| compound | symmetry | case | lab value | functional | remark | result |
|---|---|---|---|---|---|---|
| Cr₂Al₄O₉ | P3̄c1 | - | - | r2SCAN+U | - | magnetic moment per atom 0.00 Bohr magnetons per atom |
| (202̄1)-oriented Al₃Pd₂Y surface | P6/mmm | - | - | DFT-r2SCAN | - | work function φ 4.07 eV |
| BeHg₃S₄ | I4̄2m | - | - | rev-vdW-DF2 | - | formation energy per atom -0.36 eV/atom |
| Sc₄BiTe₃ | I4/mmm | - | - | DFT-r2SCAN | - | ratio of the two largest principal plasma energies (smaller/larger) 1; flat-surface solar absorptance 58 %; T_vis (daylight, 10 nm thick film) 52 %; localised surface plasmon Q factor (−ε1/ε2) for 633 nm light 0.00; reflectivity R(λ = 633 nm) 26 %; reflectance difference between polarizations at 633 nm 1 points |
| (017)-oriented Cu₄Ca₃Si₄ surface | Immm | - | - | DFT-r2SCAN | - | work function φ 3.76 eV |
| Ba₃Te₂O₉ | R3̄c | - | Ba3Te2O9 (P63/mmc): volume 15.19 Å³/atom (diffraction) | r2SCAN+rVV10 | - | volume 14.9 Å^3/atom |
| Mn₃NiY₄O₁₂ | P1̄ | - | - | DFT-r2SCAN | - | formation energy per atom -2.94 eV/atom |
| Al₂Ag₃Ba | Cmcm | - | - | Meep, on r2SCAN+rVV10 | - | photomask dense-line image contrast 94.4 %; two-pitch best-focus delta of the mask 15.9 nm |
| La2MgMoO6 | P-1 | - | - | r2SCAN+U | - | formation energy per atom -3.18 eV/atom |
| VTe2 | C2/m | - | - | r2SCAN+rVV10 | the magnetic order is undecided | largest site-resolved magnetic moment 1.55 μB; saturation magnetization 0.20 T; magnitude of the spin polarization at the Fermi level 57 %; FM stabilisation energy against the most favourable competing order 2 meV per magnetic atom |
| Be₄CdTe₅ | I4̄ | - | - | HSEsol | without LO-TO splitting | ω_max(Γ) 491 cm^-1 |
| IrIn | Pm-3m | (210) surface | - | DFT-r2SCAN | - | work function φ 4.47 eV |
| TiMnLu₂O₆ | P2₁/c | - | - | r2SCAN+U | - | ρ_calc 7.99 g/cm3; energy relative to competing phases 16 meV atom⁻¹ |
| Sn5Se7 | P21/m | - | - | DFT-r2SCAN | - | ρ_calc 4.82 g/cm3; energy relative to competing phases 25 meV atom⁻¹; cohesion energy 3.25 eV/atom |
| ScCoRu | Cmcm | - | - | DFT-r2SCAN | - | largest site-resolved magnetic moment 1.68 μB; saturation magnetization 0.39 T; magnitude of the spin polarization at the Fermi level 30 %; FM stabilisation energy against the most favourable competing order 5 meV per magnetic atom |
| Sn₂ZrO₆ | P3̄1m | - | - | DFT-r2SCAN | - | ρ_calc 6.41 g/cm3; energy relative to competing phases 99 meV atom⁻¹; cohesion energy 5.61 eV/atom |